## rhombohedral Li2Nb2O3S3 [R3, rhombohedral]
DFT-PBEsol results
CBM effective mass: 0.74 m_e

## orthorhombic bismuth sulfide
DFT-PBE results
CBM effective mass: 0.33 m_e
lab value: electron mass = 0.76 m_e (polycrystal, 3.4e+19 carriers per cm³, 295 K)